How well do first-principles methods describe Ta2Co (I4/mcm)?

Band gap. Calculations give 0.00 eV with vdW-DF-cx, 0.00 eV with AM05, 0.00 eV with DFT-LDA, 0.00 eV with GGA-PBEsol, 0.00 eV with rMS-RPBEl, 0.00 eV with HSE12+SOC, 0.00 eV with TPSS, 0.00 eV with vdW-DF3-opt2, 0.00 eV with vdW-DF-C09, 0.00 eV with GGA-PBE, 0.00 eV with SCAN, 0.00 eV with HSE, 0.00 eV with mTASK and 0.00 eV with revPBE. Experiment gives 0 eV (C16, a metal, no gap).

Lattice constant c. Calculations give 4.92 Å with GGA-PBEsol, 4.965 Å with r²SCAN and 4.976 Å with GGA-PBE. In the lab it is 4.969 Å (diffraction).

Volume. Calculations give 15.26 Å³/atom with HSE03, 15.23 Å³/atom with HSE, 14.69 Å³/atom with DFT-LDA, 15.3 Å³/atom with r²SCAN, 15.19 Å³/atom with vdW-DF3-opt2, 15.99 Å³/atom with LAK, 15.97 Å³/atom with SOGGA11, 15.73 Å³/atom with EAM (force field), 15.44 Å³/atom with r2SCAN-L, 15.2 Å³/atom with rMS-RPBEl, 15.16 Å³/atom with MS-B86bl, 15.56 Å³/atom with GGA-PBE, 15.16 Å³/atom with r2SCAN+rVV10 and 15.06 Å³/atom with GGA-PBEsol. Experiment gives 15.49 Å³/atom (diffraction).

Lattice constant a. Calculations give 6.126 Å with GGA-PBE, 6.08 Å with r²SCAN and 6.059 Å with GGA-PBEsol. Experiment gives 6.116 Å (diffraction).

Superconducting temperature. Calculations give 1.8 K with r2SCAN, by McMillan's formula, 1.6 K with r²SCAN, 0.89 K with PBEsol with spin–orbit coupling, 1 K with PBEsol with spin–orbit coupling, by McMillan's formula, 1.8 K with r2SCAN, by Allen and Dynes formula, 1.6 K with isotropic Eliashberg theory in r2SCAN, 1.7 K with anisotropic Eliashberg theory in r2SCAN and 1 K with PBEsol with spin–orbit coupling, by Allen and Dynes formula. In the lab it is 0.82 K (C16).